Simulation summary

When As1 Ba1 Fe2 P1 in I4mm (uniaxial strain ε = +2.4% along [110]) is calculated with r²SCAN, the lattice constant a is 3.894 angstrom, the c-axis length is 12.39 angstrom, the calculated density is 6.274 g/cm³, the average nearest-neighbor distance is 2.445 angstrom, the minimum first-shell distance around Ba is 3.356 angstrom and the distance from Ba to its farthest first-shell neighbor is 4.229 angstrom. When wurtzite InP in P6₃mc is calculated with DFT-LDA, the bulk elastic modulus is 71 GPa. Experiment gives InP (zincblende, F-43m) a bulk modulus of 71.1 GPa (ultrasonic). When Ba1 O6 Pb1 Sn1 Zr1 in Pmm2 is calculated with GGA-PBEsol, the E_form is -2.5 eV per atom. We ran GGA-PBEsol on Ga2 N1 P1 in P3m1 (-0.5% (0001) biaxial strain) and found that its electronic density of states near the Fermi level (within about 0.2 eV) is 0.084 states/eV per atom, its total energy per atom referenced to zero strain is 0.596 meV atom⁻¹ and its average in-plane stress (tensile positive) is -1.184 GPa. When EuIr4In2Si4 in I-42m is calculated with PBE+U, the lattice constant a is 6.975 angstrom and the c-axis length is 8.365 angstrom. When In1 S1 in C2/m (+0.5% (001) biaxial strain) is calculated with revPBE+D3(BJ) (remark: without LO-TO splitting), the highest phonon wavenumber at q = 0 (without LO–TO splitting) is 296 1/cm. In the lab, unstrained In1 S1 (Pnnm) shows a highest zone-centre phonon of 317.6 cm⁻¹ (single crystal, 300 K, Raman scattering). When ZnHgS2 in P-4m2 is calculated with GGA-PBE, the bulk elastic modulus is 59 GPa. When As1 In8 P7 in Cm (-3% (010) biaxial strain) is calculated with r²SCAN, the distance from P to its farthest first-shell neighbor is 2.550 angstrom and the out-of-plane strain ε⊥ for the (010) orientation is 2.298 %.